{"formula": "ZrO2", "sg": "P42/nmc", "experiment": "volume 11.16 Å³/atom (diffraction)", "xc": "MACE-MPA-0 (machine-learned potential)", "volume [Å^3/atom]": 11.8}
{"formula": "LaCoSb", "sg": "P63/mmc, hexagonal", "xc": "DFT-PBE", "volume [Å^3/atom]": 23.9}
{"formula": "elpasolite cesium lithium yttrium chloride", "experiment": "volume 28.82 Å³/atom (diffraction)", "xc": "PET-OMAD-S+D3(BJ) (machine-learned potential)", "volume [Å^3/atom]": 26.3}
{"formula": "Zn5STe4", "sg": "R3m", "xc": "Stillinger-Weber (force field)", "volume [Å^3/atom]": 26.5}
{"formula": "Au3InSn4", "sg": "P-3m1, trigonal", "case": "(11-20) plane strained biaxially by -2.25%", "xc": "DFT (LDA)", "volume [Å^3/atom]": 23.2}
{"formula": "CdHgAsBr", "sg": "R3m, rhombohedral", "case": "-2.4% uniaxial deformation along [0001]", "xc": "DFT-r2SCAN", "volume [Å^3/atom]": 31.3}
{"formula": "Ru2Co2NiSi10", "sg": "R3m, rhombohedral", "case": "(0001) plane strained biaxially by +3%", "xc": "DFT-r2SCAN", "volume [Å^3/atom]": 13.9}
{"formula": "Ge2HfNbO6", "sg": "I4mm, tetragonal", "case": "under an applied pressure of 6 GPa", "xc": "DFT-PBE", "volume [Å^3/atom]": 13.0}
{"formula": "CuIn2", "sg": "P-3m1, trigonal", "case": "under an applied pressure of 1 GPa", "xc": "PBE+D3(BJ)", "volume [Å^3/atom]": 20.2}
{"formula": "bismuth antimonate (BiSbO4)", "sg": "P-4m2, tetragonal", "experiment": "BiSbO4 (C2/c): volume 12.86 Å³/atom (293 K, diffraction)", "xc": "DFT-r2SCAN", "volume [Å^3/atom]": 12.8}
{"formula": "beta-tin-type indium(III) antimonide", "sg": "I-4m2, tetragonal", "case": "(001) plane strained biaxially by +1.6%", "experiment": "unstrained InSb (F-43m): volume 34.12 Å³/atom (diffraction)", "xc": "PBE+D3(BJ)", "volume [Å^3/atom]": 27.7}
{"formula": "Ta2NbCrN4", "sg": "P3m1, trigonal", "case": "(0001) plane strained biaxially by +2.4%", "xc": "PET-MAD-S 1.6 (machine-learned potential)", "volume [Å^3/atom]": 12.4}